Computed values

When the neutral Pb_i defect in PbFe2TiO6 in R3 (40-atom supercell) is calculated with PBEsol, the net spin moment of the cell is 4 μB and the largest spin moment on one atom is 3.579 μB.

Experiment gives Sb2Se3 (orthorhombic, Pbnm setting, Pnma) an ionisation energy of 5.13 eV ((100) face, XPS valence band edge and secondary electron cut-off). When a 2D slab of antimony triselenide in Pnma (2 layers thick) is calculated with LDA, the ionization energy is 5.22 eV.

We ran PBE+D3(BJ) on a 2D slab of ReSTe in P63mc (thickness 1 layer) and found that its formation energy is 0.01 eV/atom.

We ran MACE-MPA-0 (machine-learned potential) on a 2D slab of Bi2SbAsS3Te3 (remark: doubtful: the cell and its end members may not have kept one structure) and found that its energy of mixing from Bi2Sb2S3Te3 and Bi2As2S3Te3 as such sheets is 4.725 meV/atom.

We ran PBEsol on the (11-20) surface of Li2TaNbO6 in R-3 (10.4 Å film) (remark: doubtful: the cells may differ in a second way, such as a distortion that only some of them made, so their differences needn't come from the stated change) and found that its electron affinity is 3.82 eV.

When the Ga_Si defect (site 2 of 2) in MoSiC2 in P3m1 (1-in-8 replacement) is calculated with PBEsol, the density of states within about 0.4 eV of the Fermi level is 0.400 states/eV per atom.

We ran HSE06@PBE on a (100) slab of matlockite-type BaFCl in P4/nmm (slab thickness = 11.1 Å) and found that its electron affinity is 1.00 eV.

We ran r2SCAN on the Se_P defect in a sheet of PbPTe3 (1-in-6 replacement) and found that its net spin moment of the cell is 1 μB and its largest spin moment on one atom is 0.129 μB.

We ran PBEsol+U on a (010) slab of ordered Cd0.5Zn0.5Se in Pmc21 (slab thickness = 14.4 Å) and found that its electron affinity is 4.37 eV.

We ran HSE06 on the (101) surface of TlSe in I4/mcm (10.3 Å film) and found that its ionization energy is 5.31 eV.

We ran PBE+D3(BJ) on the neutral v_Li defect (site 2 of 2) in Li2Zn in Cm (27-atom supercell, Zn-rich conditions) (remark: doubtful: it includes the strain energy of another functional's geometry) and found that its formation energy is 0.82 eV.

We ran r2SCAN on ordered InBr0.75Cl0.25 in Cm and found that its volume is 32.0 Å³/atom.